CuSr2TeO6 (#87)
functional: HSE06 hybrid DFT
remark: with a line 83% as strong at 375 cm⁻¹
wavenumber of the most intense infrared band calculated with HSE06: 668 1/cm

Ca2Cu(AsO4)2 (C2/m)
functional: r2SCAN+U
theoretical density: 3.87 g cm⁻³
energy above the lowest-energy combination of other phases: 37 meV per atom

trigonal Li$_2$TeCl$_6$ (P$\bar{3}$1m)
functional: r2SCAN+rVV10
theoretical density: 2.97 g cm⁻³
energy above the lowest-energy combination of other phases: 49 meV per atom
E$_{coh}$ per atom: 2.86 eV per atom

orthorhombic Mg$_3$ZnS$_4$ (Pmn2$_1$)
functional: r2SCAN meta-GGA
effective mass of electrons: 0.28 mₑ

tetragonal Ta$_3$W$_2$Mo$_4$ (I4/mmm), spin-orbit: if heavy
functional: the Boltzmann equation for a metal (on r2SCAN's electron-phonon coupling, with PBEsol's spin-orbit correction)
ρ$_{ph}$(300 K): 5.22 micro-ohm cm
ρ$_{ph}$(300 K) along the best-conducting direction (r2SCAN, SOC-corrected where applicable): 4.50 micro-ohm cm
r2SCAN electrical resistivity anisotropy ratio (max/min, including any SOC correction): 1.71
electron MFP at 300 K (r²SCAN, incl. SOC correction if any): 20.5 nm
Drude relaxation time at 300 K (r2SCAN, with any spin-orbit correction): 23.2 fs
r2SCAN resistivity of a square wire of width 8 nm at 300 K, including any spin-orbit correction: 15.3 micro-ohm cm

triclinic NiV$_2$O$_6$ (P$\bar{1}$)
functional: r2SCAN+U+rVV10
volume per atom: 10.7 A^3/atom
experiment: volume 10.88 Å³/atom (diffraction)

orthorhombic V$_2$F$_7$ (Pbcn)
functional: r2SCAN meta-GGA
B$_0$: 26 GPa

monoclinic Sc$_3$NiSi$_3$ (C2/m)
functional: r2SCAN, from the optical spectrum
intraband plasma energy ħω_p: 2.47 eV